Sr2Pt3AgAs4 (P-4m2)
functional: r2SCAN
energy width ΔE of the hyperbolic window: 0.00 eV
mean imaginary part of the interband dielectric function from 800 to 2500 nm: 31

GeMnPt5 (P4/mmm, no. 123)
functional: r2SCAN
per-atom electron population of the occupied Ge(4p) states: 2.8
E_F-referenced center of mass of the occupied Ge 4p partial DOS: -4.70 eV

AlC2Mn4Zn (P-6m2, no. 187)
functional: r2SCAN
bulk modulus K: 146 GPa

Cu2ScZr2 (P4/mbm, no. 127)
functional: r2SCAN
Zr NQCC (absolute value): 16.2 MHz
position of the highest-frequency peak in the zirconium NQR spectrum: 4.86 MHz
EFG tensor eigenvalue V_zz for Cu: 4.18 ×10²¹ V/m²
EFG asymmetry parameter η at the Cu site: 0.63
Cu NQCC (absolute value): 22.2 MHz
position of the highest-frequency peak in the copper NQR spectrum: 11.8 MHz

GaRu2Sc2 (Immm, no. 71), Mössbauer signal from 99Ru nuclei
functional: r2SCAN
δ(Ru) relative to metallic Ru: 0.10 mm/s
ruthenium nuclear quadrupole coupling e²Qq: -0.71 mm/s
EFG tensor eigenvalue V_zz for Ru: -9.12 ×10²¹ V/m²
EFG asymmetry parameter η at the Ru site: 0.31

Ba2F11RbV2 (I4/mmm, no. 139)
functional: r²SCAN+U
formation energy per atom: -3.60 eV per atom

strontium magnesium tetrafluoride (P21/c, no. 14)
functional: r²SCAN shifted to the HSE06 gap
static refractive index n(0): 1.43
ion-clamped dielectric constant: 2.06
optical constant n at 589 nm: 1.44
long-wavelength birefringence: 0.013
589 nm birefringence: 0.014
reciprocal dispersive power: 110

magnesium metaniobate (Pbcn, no. 60)
functional: GW (G₀W₀@r²SCAN)
calculated bandgap energy: 5.56 eV
experiment: optical gap 4.2 eV (single crystal, 15 K, optical absorption edge)